Computed values

When double perovskite tricalcium tungstate is calculated with HSEsol+SOC, the mean atomic volume is 13 A^3/atom. Experiment gives Ca3WO6 (P21/c) a volume of 12.91 Å³/atom (diffraction).
When Ag₆Zn intermetallic [C2/m] is calculated with r2SCAN+SOC, the density of electronic states g(E) within roughly 0.2 eV on either side of the Fermi level is 0.268 states/eV per atom.
We ran mBJ on ordered Mg₀.₇₅Zn₀.₂₅O [Pmm2] (+3% (001) biaxial strain, out-of-plane dimension fixed) and found that its computed direct band gap is 4.650 eV.
We ran PBEsol on the magnesium mercury cadmium sulfide MgHgCdS₃ [Imm2] (constrained to the MgHgZnS₃ lattice) and found that its frequency of the lowest Γ-point optical mode (negative values denote imaginary frequencies) is 15.24 cm^-1.